Ce(IO3)3 (P21/c): theory against experiment

Volume: calculated: r2SCAN meta-GGA 15.77 Å³/atom | experiment: 15.64 Å³/atom (290 K, diffraction)